Within DFT-PBEsol, rhombohedral NaPSeTe (No. 160) (remark: without LO-TO splitting) is found to have a highest-frequency Γ mode without LO–TO splitting of 302 cm⁻¹.

Within PET-OMAD-S (machine-learned potential), Ag3CuBr4 (R-3m) (remark: without LO-TO splitting) is found to have a highest-frequency Γ mode without LO–TO splitting of 144 cm⁻¹.

hexagonal Sr2TlAsI2 (No. 187) (under biaxial strain of +2.25% in the (0001) plane, other dimensions fixed) was studied in DFT-PBE (remark: without LO-TO splitting), where its highest-frequency Γ mode without LO–TO splitting equals 157 cm⁻¹.

greenockite (cadmium sulphide) (under uniaxial strain of +2% in the [11-20] direction) was studied in MACE-MPA-0+D3(BJ) (machine-learned potential) (remark: without LO-TO splitting), where its highest-frequency Γ mode without LO–TO splitting equals 289 cm⁻¹. In experiments on CdS (F-43m), the highest zone-centre phonon is 246 cm⁻¹ (film, 4.1 nm, 100 K, in situ resonant Raman).

Within DFT-PBE, GeHfO3 (Pm-3m) (on the lattice of GeTiO3) (remark: without LO-TO splitting) is found to have a highest-frequency Γ mode without LO–TO splitting of 813 cm⁻¹.

Within EAM (force field), monoclinic CoAg (No. 10) (remark: without LO-TO splitting) is found to have a highest-frequency Γ mode without LO–TO splitting of 246 cm⁻¹.

tetragonal IrCo2Ni (No. 123) (P = 12 GPa) was studied in MACE-MPA-0 (machine-learned potential) (remark: without LO-TO splitting), where its highest-frequency Γ mode without LO–TO splitting equals 256 cm⁻¹.

tiemannite (mercury selenide) (+2.4% biaxial strain parallel to (001)) was studied in PBEsol+D3 (remark: doubtful: differences from other cells or methods may come from unequal k-meshes, smearings or other settings; without LO-TO splitting), where its highest-frequency Γ mode without LO–TO splitting equals 138 cm⁻¹. When unstrained HgSe (F-43m) is measured, the highest zone-centre phonon is 133 cm⁻¹ (90 K, Raman scattering).